Computed values

EAM (force field) predicts that Fe₃Co₂Cu₇ intermetallic (P4̄m2, no. 115) (at 4 GPa) has a V/N of 11.4 Å³/atom.

DFT-PBEsol predicts that the aluminum bismuth iron oxide AlBiFe₂O₆ (R3, no. 146) (-1.5% uniaxial strain along [0001]) has a magnetic moment per atom of 0.00 μ_B/atom.

MEAM (force field) gives the aluminum nitride AlN (F4̄3m, no. 216) (+1.6% biaxial strain in the (001) plane, other dimensions held) a strain energy of 7.949 meV per atom and an average in-plane normal stress (+ tensile, − compressive) of 7.356 GPa.

As measured, CdTe (F-43m) has a volume of 34.01 Å³/atom (diffraction). DFT-PBE predicts that rock-salt CdTe (Fm-3m) has a V/N of 29.2 Å³/atom.

DFT-r2SCAN predicts that the manganese tin sulfide Mn₂SnS₄ (Cmmm, no. 65) (-1.2% biaxial strain in the (001) plane) has a maximum spin magnetic moment on a single atom of 4.275 μB.

DFT-PBE gives the lithium silver niobium oxide LiAgNb₂O₆ (R3, no. 146) (remark: doubtful) a reciprocal of the direction-averaged inverse hole effective mass of 2.631 m₀.

DFT-PBEsol predicts that ordered Mg₀.₅Cd₀.₂₅Zn₀.₂₅O (P4/mmm, no. 123) (-2% biaxial strain in the (110) plane) (remark: doubtful: the gap is so narrow that the bands may be crossed or inverted) has a theoretical smallest direct gap of 2.247 eV.

MACE-MPA-0+D3(BJ) (machine-learned potential) predicts that the strontium zirconium tin oxide Sr₂ZrSnO₆ (Pmm2, no. 25) has an E_form of -2.95 eV atom⁻¹.

Experimentally, HfO2 (PbCl2 type, Pnma) has a bulk modulus of 340 GPa. DFT-PBEsol gives HfO2 (I4/m) a bulk elastic modulus of 110 GPa.

DFT-PBE predicts that the yttrium indium nitride YInN₂ (P4/mmm, no. 123) has a crystal density of 6.832 g/cm3, an average nearest-neighbor distance ⟨dNN⟩ of 2.414 angstrom, a cell length a of 3.415 angstrom, a unit cell dimension c of 4.831 angstrom and an average distance from the Y site to its 6 nearest neighbors of 2.415 angstrom.

DFT-PBE gives EuZn₂PAs (P3m1, no. 156) (+2.4% shear strain between [11-20] and [1-100]) (remark: doubtful) an electronic density of states near the Fermi level (within about 0.2 eV) of 0.365 states/eV per atom and a near-EF spin polarization of 84.43 %.

DFT-PBE gives the ruthenium nickel germanide RuNiGe₄ (R3̄m, no. 166) an electronic density of states near the Fermi level (within about 0.2 eV) of 0.474 states/eV per atom.

MACE-MPA-0 (machine-learned potential) gives the manganese nitride MnN (Fm3̄m, no. 225) (remark: not the ground state) a shear modulus (VRH average) of 68.07 GPa, a VRH Young's modulus of 165.8 GPa, a c11 of 176.6 GPa, a c12 of 58.57 GPa, a c44 of 74.89 GPa and a VRH Poisson's ratio of 0.218.

DFT-r2SCAN predicts that W4MoN5 (Cm) (at 12 GPa) has an electronic density of states near the Fermi level (within about 0.2 eV) of 0.494 states/eV per atom.

Experimentally, TaC (Fm-3m) has a volume of 11.04 Å³/atom (diffraction). DFT-PBEsol gives cubic TaC a V/N of 10.9 Å³/atom.

PET-OMat-S+D3(BJ) (machine-learned potential) gives ordered W₀.₂₅Mo₀.₇₅S₂ (Imm2, no. 44) a V/N of 17.5 Å³/atom.